Computed values

- HfGeO4 (P-4m2): MACE-MPA-0 (machine-learned potential) (remark: without LO-TO splitting) highest-frequency Γ mode without LO–TO splitting 708 cm-1
- Zr2AlLuO7 (Imma): DFT-PBEsol (remark: without LO-TO splitting) highest-frequency Γ mode without LO–TO splitting 891 cm-1
- ZrHfN2 (P4/mmm): rev-vdW-DF2 (remark: without LO-TO splitting) highest-frequency Γ mode without LO–TO splitting 523 cm-1
- BiThSe (P4/nmm), keeping the ThSbSe lattice: DFT-PBEsol (remark: without LO-TO splitting) highest-frequency Γ mode without LO–TO splitting 166 cm-1
- SnGe2SiO8 (P2/m), (001) biaxial strain, ε∥ = +1%, ε⊥ = 0: DFT-PBEsol (remark: without LO-TO splitting) highest-frequency Γ mode without LO–TO splitting 821 cm-1
- wurtzite AlP (P63mc): GFN1-xTB (tight binding) (remark: without LO-TO splitting) highest-frequency Γ mode without LO–TO splitting 372 cm-1
- ScGaN2 (P3m1), keeping the GaAlN2 lattice: DFT (r2SCAN) (remark: without LO-TO splitting) highest-frequency Γ mode without LO–TO splitting 781 cm-1
- trigonal Se (P3221): DFT-PBE (remark: without LO-TO splitting) highest-frequency Γ mode without LO–TO splitting 230 cm-1 [lab value: highest zone-centre phonon = 237 cm⁻¹ (Raman-active A1 mode)]